Within r2SCAN meta-GGA, trigonal tantalum tungsten molybdenum nitride (TaW4MoN6) in P3m1 is found to have a mean atomic volume of 12.0 Å³ per atom.
tetragonal manganese palladium nitride (MnPdN2) in I-42d was studied in GGA-PBEsol, where its mean atomic volume equals 10.9 Å³ per atom.
orthorhombic calcium manganese oxide (Ca2MnO3) in Immm was studied in PET-OMat-S (machine-learned potential), where its mean atomic volume equals 13.2 Å³ per atom.
triclinic Rb2S4SeTe in P1 was studied in r2SCAN meta-GGA, where its mean atomic volume equals 31.7 Å³ per atom.
orthorhombic ruthenium iridium nickel silicide (RuIrNi4Si6) in Pmm2 was studied in r2SCAN meta-GGA, where its mean atomic volume equals 12.0 Å³ per atom.
Within HSE06 hybrid DFT, monoclinic As2CsO8Ta in C2/m (under biaxial strain of +1% in the (010) plane) is found to have a mean atomic volume of 18.9 Å³ per atom.
Within r2SCAN meta-GGA, orthorhombic Mn-Co-Ga compound MnCo5Ga6 in Cmmm (remark: doubtful) is found to have a mean atomic volume of 12.1 Å³ per atom.
As measured, RbBr (Fm-3m) has a volume of 40.65 Å³/atom (diffraction). RbBr in R3m was studied in HSE06 hybrid DFT, where its mean atomic volume equals 42.5 Å³ per atom.